Simulation summary

## MgRhZn in I4mm
PET-OMAD-S (machine-learned potential) results
minimum optical phonon frequency ω_min at the Γ point (imaginary modes negative): 167.9 cm-1

## D1a WNi4, +1% uniaxial deformation along [100]
CHGNet 0.3.0 (machine-learned potential) results
remark: without LO-TO splitting
ω_max(Γ): 216 cm-1

## Ba3SrSi2S8 in #5
HISS results
effective mass of electrons: 0.88 mₑ

## TaAl2 in #65
LDA results
density of states within about 0.2 eV of the Fermi energy: 0.438 states/eV per atom

## MgHf2N in #12
GGA-PBEsol results
unit cell dimension a: 5.543 Å
b-axis length: 3.202 Å
unit-cell parameter c: 7.833 Å
ρ: 9.720 g/cm3
average nearest-neighbor distance ⟨dNN⟩: 2.457 Å
mean bond length at the Hf site for 3-fold coordination: 2.221 Å

## ordered W0.25Mo0.75S2 in #187, [1-100]–[0001] shear strain: +2.25%
GFN1-xTB (tight binding) results
remark: doubtful: it relaxed to a cell whose proportions differ from the given one's by over 8%
strain energy: 0.212 meV per atom
σ_shear: 0.168 GPa

## scandium disilicide (ScSi2) in #63
GGA-PBEsol results
V/N: 16.2 Å3/atom
expt.: ScSi2 (P6/mmm): volume 15.02 Å³/atom (diffraction)

## Pt5Se6Te4 in P3m1
HSE06+D3(BJ) results
enthalpy of formation: -0.47 eV/atom

## ordered Ba0.5Ca0.5As in #187
vdW-DF3-opt1 results
minimum optical phonon frequency ω_min at the Γ point (imaginary modes negative): 97.60 cm-1

## AuCu I, -1.6% uniaxial deformation along [001]
HSE results
remark: doubtful: the k-mesh, or the interpolation on it, may be too coarse
strain energy: 1.538 meV per atom
uniaxial stress σ (positive in tension): -1.239 GPa

## ScPt2Zn in #139, -0.75% uniaxial deformation along [100]
MACE-MPA-0 (machine-learned potential) results
remark: without LO-TO splitting
ω_max(Γ): 249 cm-1

## full-Heusler ScPd2Sn, +3% uniaxial deformation along [001]
HSE results
density of states within about 0.2 eV of the Fermi energy: 0.364 states/eV per atom
⟨vF⟩: 6.394 10⁵ m/s

## Y2Zr2PbSb in Imma
r2SCAN+SOC results
density of states within about 0.4 eV of the Fermi energy: 0.740 states/eV per atom

## K2BiRuO6 in Fm-3m
WC results
density of states within about 0.2 eV of the Fermi energy: 0.529 states/eV per atom
spin polarization P close to the Fermi level: 70.77 %
max. atomic spin moment ms: 0.478 μB

## ErCoCu in #74
HSE results
remark: doubtful: it relaxed to a cell whose proportions differ from the given one's by over 8%
V/N: 16.9 Å3/atom

## MnCo2Ge in #225, at a pressure of 7.5 GPa
r²SCAN results
density of states within about 0.2 eV of the Fermi energy: 0.297 states/eV per atom
⟨vF⟩: 5.599 10⁵ m/s
spin polarization P close to the Fermi level: 86.73 %
max. atomic spin moment ms: 3.192 μB
expt.: MnCo2Ge (L21, Fm-3m) at ambient pressure: ordered moment 3.6 μB (for Mn)